Calculated properties

Calculations on LuTiB2O6 [R-3] with PBE (remark: doubtful) yield a density of states within about 0.4 eV of the Fermi energy of 0.319 states/eV per atom and a spin polarization near the Fermi level of 99.46 %. Calculations on Hf<sub>4</sub>CN<sub>3</sub> [Cmmm] with PBE yield a density of states within about 0.4 eV of the Fermi energy of 0.263 states/eV per atom. Calculations on Zn substituting for Pt (next to 2 Al, 4 Cu and 6 Pt) in Al<sub>2</sub>Cu<sub>3</sub>Pt<sub>5</sub> [C2/m] (with 6.67% zinc) with r2SCAN+SOC yield a density of states within about 0.4 eV of the Fermi energy of 0.457 states/eV per atom. Calculations on indium(II) sulfide [Fm-3m] with PBEsol yield a density of states within about 0.4 eV of the Fermi energy of 0.445 states/eV per atom. Calculations on a substitutional Se dopant (site 1 of 2) in tellurium [P4/mmm] (with 6.25% selenium) with PBE+D3(BJ) (remark: doubtful) yield a density of states within about 0.4 eV of the Fermi energy of 0.551 states/eV per atom. Calculations on In substituting for Sn (site 2 of 2) in SnNiCuAg [Pmm2] (with 12.5% indium) with PBE yield a density of states within about 0.4 eV of the Fermi energy of 0.427 states/eV per atom. Calculations on a neutral C vacancy in siderite (ferrous carbonate) [R-3c] (30-atom supercell) with r²SCAN (remark: doubtful) yield a density of states within about 0.4 eV of the Fermi energy of 0.230 states/eV per atom and a spin polarization near the Fermi level of -98.59 %. Calculations on a neutral O vacancy (next to 2 Ru and 1 Ti) in Ru<sub>3</sub>TiO<sub>8</sub> [R-3] (24-atom supercell) with PBEsol yield a density of states within about 0.4 eV of the Fermi energy of 0.681 states/eV per atom. Calculations on Pb substituting for In in InPd<sub>2</sub>Sr<sub>2</sub> [C2/c] (with 12.5% lead) with PBEsol yield a density of states within about 0.4 eV of the Fermi energy of 0.469 states/eV per atom. With r²SCAN, we obtain for Au substituting for Rh in Li2RhGa [F-43m] (1 in 8) a density of states within about 0.4 eV of the Fermi energy of 0.332 states/eV per atom. With r²SCAN, we obtain for a neutral Nb vacancy in WC-type niobium mononitride [P-6m2] (36-atom supercell at -0.5% (0001) epitaxial strain) a density of states within about 0.4 eV of the Fermi energy of 0.177 states/eV per atom. With PBE, we obtain for a neutral C antisite on the N site (site 5 of 5) in Zr<sub>3</sub>Hf<sub>3</sub>CN<sub>5</sub> [Cm] (36-atom supercell) a density of states within about 0.4 eV of the Fermi energy of 0.264 states/eV per atom. In the lab, LaMn2Ge2 (I4/mmm) shows an ordered moment of 3.13 μB (for Mn, roughly, the total of in-plane spiral and ferromagnetic components, at 28 K, by neutron diffraction, on a powder). With PBE, we obtain for LaMn2Ge2 [I4/mmm] a density of states within about 0.4 eV of the Fermi energy of 0.691 states/eV per atom, a spin polarization near the Fermi level of -24.49 % and a maximum site-projected spin moment of 2.115 μ_B. With LDA, we obtain for Zr<sub>4</sub>HfC<sub>2</sub>N<sub>3</sub> [Cm] a density of states within about 0.4 eV of the Fermi energy of 0.251 states/eV per atom. Calculations on P substituting for S in shandite-type Sn<sub>2</sub>Rh<sub>3</sub>S<sub>2</sub> (substituted fraction x = 1/8) with r²SCAN (remark: doubtful) yield a density of states within about 0.4 eV of the Fermi energy of 0.400 states/eV per atom. With r²SCAN, we obtain for Zr<sub>3</sub>HfCN<sub>3</sub> [I4mm] a density of states within about 0.4 eV of the Fermi energy of 0.260 states/eV per atom. Calculations on InY<sub>3</sub>P<sub>4</sub> [Pm-3m] with r²SCAN yield a density of states within about 0.4 eV of the Fermi energy of 0.176 states/eV per atom. Calculations on Nb substituting for Ta (site 1 of 2) in Ta3Ti2C5 [C2/m] (16.7% Nb) with PBEsol yield a density of states within about 0.4 eV of the Fermi energy of 0.300 states/eV per atom. With LDA, we obtain for Cl substituting for O in CuO [P63mc] (1 in 18) a density of states within about 0.4 eV of the Fermi energy of 1.004 states/eV per atom. Calculations on a neutral C vacancy (next to 3 Si and 1 Sn) in GeSi<sub>3</sub>C<sub>3</sub>Sn [P3m1] (32-atom supercell) with r²SCAN yield a density of states within about 0.4 eV of the Fermi energy of 0.183 states/eV per atom. With PBE, we obtain for a neutral Mo vacancy in MoW<sub>4</sub>N<sub>5</sub> [P-6m2] (40-atom supercell) a density of states within about 0.4 eV of the Fermi energy of 0.475 states/eV per atom. With r²SCAN, we obtain for a neutral W vacancy (next to 8 Mo) in Mo<sub>3</sub>W<sub>4</sub> [I4/mmm] (35-atom supercell) a density of states within about 0.4 eV of the Fermi energy of 0.519 states/eV per atom. Calculations on B2 RuTi with r²SCAN yield a density of states within about 0.4 eV of the Fermi energy of 0.240 states/eV per atom. With PBEsol, we obtain for a neutral C interstitial in Mo<sub>4</sub>Ti<sub>3</sub>ZrSi<sub>8</sub> [C2] (32-atom supercell) a density of states within about 0.4 eV of the Fermi energy of 0.597 states/eV per atom. Calculations on Ni<sub>2</sub>Lu Laves phase with PBE yield a density of states within about 0.4 eV of the Fermi energy of 0.751 states/eV per atom. With PBE, we obtain for a neutral Si antisite on the Ni site in Ni<sub>3</sub>W<sub>2</sub>Si Laves phase (36-atom supercell) a density of states within about 0.4 eV of the Fermi energy of 0.794 states/eV per atom, a spin polarization near the Fermi level of -3.89 % and a maximum site-projected spin moment of 0.225 μ_B. Calculations on Sb substituting for Te in Hf<sub>3</sub>SSe<sub>4</sub>Te [P3m1] (substituted fraction x = 1/4) with LDA yield a density of states within about 0.4 eV of the Fermi energy of 0.217 states/eV per atom. With PBEsol, we obtain for a neutral Al antisite on the As site (next to 1 Al and 3 Ga) in Al<sub>5</sub>GaN<sub>3</sub>As<sub>3</sub> [P3m1] (48-atom supercell) a density of states within about 0.4 eV of the Fermi energy of 0.112 states/eV per atom. Calculations on O substituting for N (site 3 of 5) in CrW<sub>4</sub>N<sub>5</sub> [Amm2] (with 10% oxygen) with PBEsol yield a density of states within about 0.4 eV of the Fermi energy of 0.573 states/eV per atom, a spin polarization near the Fermi level of 18.90 % and a total spin moment m<sub>s</sub> of the cell of 3.954 μ_B. With AM05, we obtain for ZrVSe4 [Pc] a density of states within about 0.4 eV of the Fermi energy of 0.376 states/eV per atom, a spin polarization near the Fermi level of 74.16 % and a maximum site-projected spin moment of 1.376 μ_B. With PBEsol, we obtain for NbTi<sub>5</sub>N<sub>6</sub> [C2/m] a density of states within about 0.4 eV of the Fermi energy of 0.410 states/eV per atom. With r²SCAN, we obtain for Au4Al5Ga3 [P-43m] a density of states within about 0.4 eV of the Fermi energy of 0.298 states/eV per atom.